Calculated properties

crystal, symmetry, case, theory, remark, result, expt.
Cu3Au-type Ir3Nb, -, -, PBEsol, -, λep 0.216; mean free path le of conduction electrons at 300 K 19.13 nm, -
bcc molybdenum, -, -, r2SCAN, -, λep 0.421; mean free path le of conduction electrons at 300 K 13.24 nm, electron–phonon coupling constant 0.41 (bcc)
NiAs-type vanadium monophosphide, P6_3/mmc, -, PBEsol, doubtful, λep 0.387, -
Na, C2/m, -, PBEsol, -, λep 0.191; mean free path le of conduction electrons at 300 K 39.15 nm, "Na (Im-3m): electron–phonon coupling constant 0.16 (empirical, from tunnelling, Tc and specific heat)"
purple plague (AuAl2), Fm-3m, at 7.5 GPa, PBEsol, -, λep 0.311; mean free path le of conduction electrons at 300 K 20.01 nm, -
A15 AlMo3, -, constrained to the Mo3Si lattice, PBEsol, -, λep 0.265; mean free path le of conduction electrons at 300 K 9.494 nm, -
elemental potassium, Im-3m, -, PBEsol, -, λep 0.125; mean free path le of conduction electrons at 300 K 37.59 nm, "electron–phonon coupling constant 0.13 (empirical, from tunnelling, Tc and specific heat)"
B2 PdCa, -, -, PBEsol, -, λep 0.134; mean free path le of conduction electrons at 300 K 22.06 nm, -
nickel(I) iodide, Fm-3m, -, PBEsol, doubtful, λep 0.457, -
orthorhombic osmium diboride, -, (010) plane strained biaxially by +2.4%, PBEsol, -, λep 0.496; mean free path le of conduction electrons at 300 K 6.168 nm, "unstrained OsB2 (orthorhombic, Pmmn): electron–phonon coupling constant 0.41 (ceramic, by McMillan's formula, heat capacity and Tc)"
L12 Pd3Ti, -, constrained to the TiZn3 lattice, PBEsol, doubtful, λep 0.067, -
rock-salt hafnium(IV) carbide, Fm-3m, -, r2SCAN, -, λep 0.189; mean free path le of conduction electrons at 300 K 24.79 nm, -
CsCl-type SiRu, -, -, PBEsol, -, λep 0.150; mean free path le of conduction electrons at 300 K 43.05 nm, -
B2 LaMg, -, uniaxial [001] strain of +2%, r2SCAN, doubtful, λep 0.654, -
C15 ZrZn2, Fd-3m, -1% uniaxial strain along [001], r2SCAN, "doubtful: the k-mesh, or the interpolation on it, may be too coarse", λep 0.944, -
ε-ZrH2, I4/mmm, -3.6% uniaxial strain along [100], PBEsol, doubtful, λep 0.306; mean free path le of conduction electrons at 300 K 9.146 nm, -
rock-salt ScSb, Fm-3m, at 6 GPa, PBEsol, -, λep 0.117; mean free path le of conduction electrons at 300 K 27.20 nm, -
B2 RuTi, -, -, r2SCAN, -, λep 0.128; mean free path le of conduction electrons at 300 K 37.02 nm, -
ZnAlLi2, Pmma, 2/2 superlattice, PBEsol, -, λep 0.301; mean free path le of conduction electrons at 300 K 17.04 nm, -
V, Im-3m, -1% biaxial strain in the (001) plane, PBEsol, doubtful, λep 1.575, "unstrained V (Im-3m): electron–phonon coupling constant 0.6 (empirical, from tunnelling or Tc measurements)"
cubic Laves phase Rh2La, -, -, PBEsol, -, λep 0.299; mean free path le of conduction electrons at 300 K 6.750 nm, -
NaTl-type LiCd, Fd-3m, -, PBEsol, doubtful, λep 0.382, -
rock-salt ZrC, Fm-3m, +1.12% shear strain between [110] and [001], PBEsol, -, λep 0.173; mean free path le of conduction electrons at 300 K 22.00 nm, -
body-centered cubic elemental lithium, -, -, r2SCAN, -, λep 0.432; mean free path le of conduction electrons at 300 K 12.90 nm, "Li (phase not stated): electron–phonon coupling constant 0.41 (empirical, from tunnelling, Tc and specific heat)"